{"compound": "ZnAl2Se4", "space_group": "I-4", "expt.": "band gap = 3.52 eV (at 13 K, by optical spectroscopy, on a single crystal)", "method": "HSE06@PBE", "calculated band gap [eV]": 3.03}
{"compound": "ordered Mo₀.₅W₀.₅Se₂", "system": "isolated sheet", "method": "DFT (PBE)", "CBM depth below vacuum [eV]": 3.80}
{"compound": "AuGaTe₂", "space_group": "P4/nmm", "system": "+1.5% biaxial strain in the (001) plane", "method": "DFT (PBE)", "average DOS within approximately ±0.2 eV of the Fermi level [states/eV per atom]": 0.438, "half-trace of the in-plane stress tensor (compression negative) [GPa]": 1.876}
{"compound": "PtPdGeSi", "space_group": "P2₁/m", "system": "-1% biaxial strain in the (100) plane", "method": "DFT (PBEsol)", "average DOS within approximately ±0.2 eV of the Fermi level [states/eV per atom]": 0.252, "total energy per atom referenced to zero strain [meV per atom]": 2.232, "half-trace of the in-plane stress tensor (compression negative) [GPa]": -2.305}
{"compound": "TiNb₂N₃", "space_group": "Immm", "system": "+2% uniaxial strain along [001], other dimensions held", "method": "DFT (PBE)", "mean distance to the closest neighbouring atom [Å]": 2.158, "shortest Nb–neighbor distance in the first coordination shell [Å]": 2.189, "d_max from Nb to its first coordination shell [Å]": 2.256}
{"compound": "SnC₃", "space_group": "P4̄m2", "method": "PET-OMAD-S (machine-learned potential)", "Hill-averaged shear modulus GH [GPa]": 119.4, "isotropic Young's modulus in the Voigt–Reuss–Hill (VRH) scheme [GPa]": 298.9, "elastic modulus C11 [GPa]": 346.3, "elastic modulus C12 [GPa]": 70.07, "elastic modulus C13 [GPa]": 145.7, "elastic modulus C33 [GPa]": 421.3}
{"compound": "hexagonal close-packed palladium", "system": "+1% biaxial strain in the (10-10) plane", "expt.": "unstrained Pd (Fm-3m): volume = 14.75 Å³/atom (diffraction)", "method": "GFN1-xTB (tight binding)", "average volume per atom [A^3/atom]": 15.9}
{"compound": "FeCoNiSi6", "space_group": "Imm2", "method": "SevenNet-l3i5 (machine-learned potential)", "E_f [eV per atom]": -0.47}
{"compound": "Ta₈C₅", "space_group": "R3̄m", "method": "DFT (PBE)", "average volume per atom [A^3/atom]": 13.2}
{"compound": "spinel cobalt chromite", "space_group": "Fd3̄m", "expt.": "saturation moment per atom = 0.0257 μB (spinel, 4 K)", "method": "revTPSS", "net magnetization [μB per atom]": 0.43}
{"compound": "ordered W₀.₅Mo₀.₅", "space_group": "Cmme", "system": "+1.6% biaxial strain in the (001) plane, other dimensions held", "method": "EAM (force field)", "remark": "without LO-TO splitting", "highest optical phonon frequency at Γ [cm⁻¹]": 260}
{"compound": "Li2NbBiO6", "space_group": "R-3", "system": "+1.5% biaxial strain in the (0001) plane", "method": "DFT (PBE)", "lowest q = 0 optical phonon frequency ν_opt (minus sign if imaginary) [cm⁻¹]": 92.64, "relative permittivity εr (electronic contribution, averaged over directions)": 7.103, "isotropically averaged refractive index n(λ → ∞)": 2.665}
{"compound": "TiW₂S₃Se₃", "space_group": "P3m1", "method": "revTPSS", "average DOS within approximately ±0.2 eV of the Fermi level [states/eV per atom]": 0.346}
{"compound": "ZrTiN2", "space_group": "P4/mmm", "system": "+3% uniaxial strain along [001]", "method": "DFT (PBE)", "a-axis lattice constant [Å]": 3.135, "unit cell dimension c [Å]": 4.571, "theoretical density [g/cm^3]": 6.175, "mean distance to the closest neighbouring atom [Å]": 2.217, "shortest Ti–neighbor distance in the first coordination shell [Å]": 2.217, "d_max from Ti to its first coordination shell [Å]": 2.286}
{"compound": "TaNbMo₂S₈", "space_group": "Imm2", "system": "+2% biaxial strain in the (010) plane, other dimensions held", "method": "PBE+D3(BJ)", "total energy per atom referenced to zero strain [meV per atom]": 10.96, "half-trace of the in-plane stress tensor (compression negative) [GPa]": 4.964}
{"compound": "ZrTe₂ (zirconium ditelluride)", "system": "isolated sheet, -0.75% biaxial strain in its plane", "method": "rSCAN", "electron work function [eV]": 4.96}
{"compound": "HfGeSi₂O₈", "space_group": "C2", "method": "SevenNet-l3i5+D3(BJ) (machine-learned potential)", "remark": "without LO-TO splitting", "highest optical phonon frequency at Γ [cm⁻¹]": 1048}
{"compound": "ordered CuSe₀.₅Te₀.₅", "space_group": "P6̄m2", "system": "+1.6% uniaxial strain along [0001]", "method": "DFT (PBE)", "average DOS within approximately ±0.2 eV of the Fermi level [states/eV per atom]": 0.592, "⟨vF⟩ [10⁵ m/s]": 6.261}
{"compound": "GeSSe", "space_group": "P3m1", "method": "DFT (PBEsol)", "average DOS within approximately ±0.2 eV of the Fermi level [states/eV per atom]": 0.196}
{"compound": "FeS (iron(II) sulfide)", "space_group": "F4̄3m", "method": "PW91", "remark": "doubtful: it includes the strain energy of another functional's geometry", "E − E(P63/mmc) [meV per atom]": -55.98}
{"compound": "ordered NbS₀.₇₅Se₁.₂₅", "space_group": "P3m1", "system": "+1.5% biaxial strain in the (0001) plane", "method": "DFT (PBE)", "remark": "doubtful: the average over energy may be far from the value at the Fermi level itself, and can even change the other way", "average DOS within approximately ±0.4 eV of the Fermi level [states/eV per atom]": 0.720}
{"compound": "Ru (ruthenium)", "space_group": "P6₃/mmc", "method": "r2SCAN meta-GGA", "remark": "doubtful", "average DOS within approximately ±0.2 eV of the Fermi level [states/eV per atom]": 1.018}
{"compound": "CsCeO₂", "space_group": "P4/mmm", "system": "+2% uniaxial strain along [001], other dimensions held", "method": "DFT-LDA", "⟨vF⟩ [10⁵ m/s]": 1.115, "maximum local spin moment [μ_B]": 0.205, "total energy per atom referenced to zero strain [meV per atom]": 1.003, "longitudinal stress in uniaxial tension (+) or compression (−) [GPa]": 0.898}
{"compound": "Sc₃InB₂N₆", "space_group": "C2", "method": "r2SCAN meta-GGA", "remark": "doubtful", "direction-averaged hole mass mh (harmonic mean) [m_e]": 1.601}
{"compound": "NaLiNb₂O₆", "space_group": "R3", "system": "at 8 GPa", "method": "DFT (PBEsol)", "remark": "doubtful", "d_max from Li to its first coordination shell [Å]": 2.185}
{"compound": "ordered Cd₀.₅Zn₀.₅Cl₂", "system": "isolated sheet", "method": "DFT (PBEsol)", "average in-plane Young's modulus of the sheet [N/m]": 32.96}
{"compound": "ordered WSe₁.₅S₀.₅", "system": "isolated sheet, +1% biaxial strain in its plane", "method": "DFT (PBE)", "lowest q = 0 optical phonon frequency ν_opt (minus sign if imaginary) [cm⁻¹]": 95.29}
{"compound": "LaBi2O4Cl", "space_group": "P4/mmm", "system": "+1.5% shear strain between [110] and [001]", "expt.": "unstrained LaBi2O4Cl (P21/c): band gap = 2.79 eV (powder, optical absorption edge)", "method": "PBE0@PBE", "calculated band gap [eV]": 2.93}
{"compound": "AgCd2AlS4", "space_group": "Pmn21", "system": "+2% biaxial strain in the (001) plane", "method": "DFT (PBEsol)", "total energy per atom referenced to zero strain [meV per atom]": 5.318, "half-trace of the in-plane stress tensor (compression negative) [GPa]": 1.984}
{"compound": "hexagonal tantalum diboride", "method": "DFT (PBEsol)", "average DOS within approximately ±0.2 eV of the Fermi level [states/eV per atom]": 0.323, "⟨vF⟩ [10⁵ m/s]": 8.879}
{"compound": "MgCrO₂", "space_group": "P4/mmm", "method": "DFT (PBEsol)", "remark": "not the ground state", "average DOS within approximately ±0.2 eV of the Fermi level [states/eV per atom]": 0.565, "⟨vF⟩ [10⁵ m/s]": 2.772, "spin polarization P close to the Fermi level [%]": 55.22, "maximum local spin moment [μ_B]": 1.914}
{"compound": "PbFe2TiO6", "space_group": "R3", "system": "on the lattice of PbFe2SnO6", "method": "DFT (PBE)", "remark": "doubtful", "conduction-band effective mass [m_e]": 4.36}